DFT results

* CGe2Si7 (R3m, No. 160): DFT-PBEsol elastic Debye temperature 529.2 K
* SnPt2Sr2 (Immm, No. 71): DFT-PBEsol bulk modulus 77 GPa
* TaV3Mo4 (Pmmm): DFT (r2SCAN) lattice constant a 3.109 Å, lattice constant b 4.411 Å, lattice constant c 8.704 Å, density 9.982 g/cm³, mean distance to the nearest neighbour 2.640 Å
* ordered Ga1.5Al0.5AsBi (P3m1, No. 156): DFT-PBEsol theoretical band gap 0.00 eV
* PbSn3Si2 (Imm2, No. 44), +1.2% biaxial strain in the (100) plane: hybrid DFT (HSE06) volume 31.0 Å³ per atom
* silver tetraiodocadmate (P-42m, No. 111): rSCAN (remark: doubtful: it includes the strain energy of another functional's geometry) formation energy -0.61 eV per atom
* PbCs2SeSO8 (R3m, No. 160): MACE-MPA-0 (machine-learned potential) highest zone-centre vibration of the computed cell 1062 cm⁻¹
* beta-gallium sesquiselenide (Cc, No. 9), +3% biaxial strain in the (010) plane: DFT (r2SCAN) lattice constant a 6.925 Å, lattice constant b 11.65 Å, lattice constant c 6.894 Å, density 4.744 g/cm³, mean distance to the nearest neighbour 2.395 Å, shortest distance from Se to its first shell of neighbours 2.347 Å; vs expt.: Ga2Se3 (Cc): a = 6.66 Å (diffraction structure determination, on the paper's own axes)
* Li5H4F (R-3m, No. 166): r2SCAN+D3(BJ) formation energy -1.05 eV per atom
* LiInS2 (P3m1): hybrid DFT (HSE06) theoretical band gap 3.25 eV; vs expt.: LiInS2 (Pna21): band gap 3.56 eV (298 K)
* Rb2GeClBr3 (Immm): MACE-MPA-0 (machine-learned potential) volume 37.1 Å³ per atom
* Y5Si (C2/m, No. 12): DFT (r2SCAN) (remark: without LO-TO splitting) highest zone-center phonon 325 cm⁻¹
* MoZr2C (P-6m2, No. 187): SevenNet-0 (machine-learned potential) volume 16.9 Å³ per atom
* GaCuSiO4 (Imma, No. 74): DFT-PBEsol bulk modulus 160 GPa
* YAcNa2S4 (P2/m, No. 10), at 3 GPa: DFT (r2SCAN) theoretical band gap 2.70 eV
* CdSbBr (P21/m): optB88-vdW (remark: without LO-TO splitting) highest zone-center phonon 179 cm⁻¹
* CaSr3S3O (Amm2, No. 38): MACE-MPA-0+D3(BJ) (machine-learned potential) volume 23.4 Å³ per atom
* rock salt tin antimonide: DFT (r2SCAN) volume 28.9 Å³ per atom; vs expt.: volume 28.79 Å³/atom (diffraction)
* RhNaSSe (R3m, No. 160): DFT-PBEsol volume 19.1 Å³ per atom
* ordered HgSe0.5S0.25Te0.25 (Pm, No. 6): hybrid DFT (HSE06) volume 30.0 Å³ per atom
* Sc4CB (P2/m, No. 10): DFT-PBEsol volume 18.5 Å³ per atom
* Li3FrS2 (P-3m1, No. 164), +2% biaxial strain in the (10-10) plane: DD-PBE0 theoretical band gap 4.92 eV
* KBiTe2 (R3m), at 3 GPa: hybrid DFT (HSE06) theoretical smallest direct gap 2.099 eV
* GeBi2Se4 (R-3m, No. 166): rVV10 electron effective mass 0.14 electron masses
* Al4Ga3Sb7 (I-4m2, No. 119): PET-MAD-S 1.6+D3(BJ) (machine-learned potential) volume 28.8 Å³ per atom
* disodium diselenide (P63/mmc, No. 194): PET-OMat-S (machine-learned potential) formation energy -0.84 eV per atom; vs expt.: formation enthalpy -193.9 kJ/mol (reaction calorimetry in liquid ammonia)
* Mn3FeB2 (Fmm2, No. 42), +1% biaxial strain in the (001) plane: HSE12s density of states within about 0.2 eV of the Fermi level 0.273 states/eV per atom, energy relative to the unstrained cell 3.718 meV/atom, mean in-plane stress, positive in tension 7.014 GPa
* NbW2MoC4 (Cmm2): hybrid DFT (HSE06) theoretical band gap 0.00 eV
* Nb2TiSiC4 (P3m1), +4.5% shear strain between [1-100] and [0001]: PET-OMat-S (machine-learned potential) lowest optical phonon at the zone centre (negative if imaginary) 69.05 cm⁻¹
* WBi6O12 (R-3, No. 148), +4.5% shear strain between [1-100] and [11-20]: SevenNet-0 (machine-learned potential) energy relative to the unstrained cell 2.455 meV/atom, shear stress 1.075 GPa
* HfTi2Zr6Ag3 (Cmmm): DFT (r2SCAN) volume 20.5 Å³ per atom
* TeOF2 (P1, No. 1): HSE06+D3(BJ) (remark: without LO-TO splitting) highest zone-center phonon 821 cm⁻¹